cubic diamond (carbon), ε_biax = +0.8% in the (001) plane by PBE0@PBE => calculated minimum direct band gap 7.400 eV; vs experimental value: C (Fd-3m): smallest direct gap 7.06 eV (extrapolated to 0 K, by spectroscopic ellipsometry, on type IIa diamond, or 7.14 eV by another analysis of the spectra)
LiIrAl2 in Fm-3m by PET-OMAD-S (machine-learned potential) (remark: without LO-TO splitting) => ω_max(Γ) 433 cm-1
3C-SiC in F-43m by GGA-PBEsol => cell parameter a 4.356 angstrom, density ρ 3.222 g/cm³, average nearest-neighbor distance ⟨dNN⟩ 1.886 angstrom, shortest center-to-vertex distance in the Si coordination polyhedron 1.886 angstrom, distance from silicon to the furthest atom in its first coordination sphere 1.886 angstrom; vs experimental value: a = 4.358 Å (β), density 3.2 g/cm³ (3C, 300 K)
w-aluminium nitride by GGA-PBEsol => cell parameter a 3.114 angstrom, cell length c 4.984 angstrom, density ρ 3.253 g/cm³, average nearest-neighbor distance ⟨dNN⟩ 1.891 angstrom, mean nearest-neighbour (NN) distance of aluminum for a coordination number of 4 1.894 angstrom; vs experimental value: a = 3.112 Å (wurtzite, 300 K), density 3.3 g/cm³ (wurtzite, 298 K)
Ba2ZnN2 in I4/mmm by GGA-PBEsol => bulk elastic modulus 60 GPa
Au2BiSn in P-6m2 by GGA-PBEsol => DOS within ~0.2 eV of EF 0.446 states/eV per atom, modulus of rigidity (Hill average) 21.04 GPa, Hill Young's modulus EH 58.54 GPa, single-crystal elastic constant C11 110.4 GPa, single-crystal elastic constant C12 81.46 GPa, single-crystal elastic constant C13 67.86 GPa
LiGa in Fd-3m, -3% biaxial strain in the (001) plane by GGA-PBEsol (remark: without LO-TO splitting) => ω_max(Γ) 384 cm-1
Mg3NF3 in Pm-3m, ε_biax = -1.2% in the (111) plane by GW (G0W0@PBE) => calculated electronic band gap 6.62 eV
Ta2WIr in P4/mmm by r²SCAN => average volume per atom 16.5 Å³ per atom
W2CoNi in Pmmm by revPBE => DOS within ~0.2 eV of EF 0.668 states/eV per atom, ⟨vF⟩ 3.935 10⁵ m/s
purple plague (gold dialuminide) by PET-OMat-S (machine-learned potential) => average volume per atom 18.5 Å³ per atom; vs experimental value: volume 18.00 Å³/atom (diffraction)
hexagonal titanium diboride, -2.4% [1-100] uniaxial strain by r²SCAN => calculated electronic band gap 0.00 eV; vs experimental value: unstrained TiB2 (P6/mmm): band gap 0 eV (a metal, no gap)
face-centered cubic elemental lithium by optB86b-vdW => DOS within ~0.2 eV of EF 0.499 states/eV per atom, ⟨vF⟩ 7.986 10⁵ m/s, orientationally averaged unscreened plasma frequency 6.603 eV, mean ρ0 × λ over crystal directions 9.525 10⁻¹⁶ Ω m²; vs experimental value: Li (Im-3m): plasma energy 6.4 eV (Drude fit to optical data)
O3-lithium cobalt dioxide, at 15 gigapascals by GGA-PBE => calculated electronic band gap 1.15 eV
rock-salt titanium(III) nitride, +1% [111] uniaxial strain by RPBE => average volume per atom 9.8 Å³ per atom; vs experimental value: unstrained TiN (Fm-3m): volume 9.49 Å³/atom (diffraction)
PdSe in P63/mmc by GGA-PBEsol => ρ0λ within the basal plane 16.50 10⁻¹⁶ Ω m², product of resistivity and electron mean free path along the c direction 8.130 10⁻¹⁶ Ω m²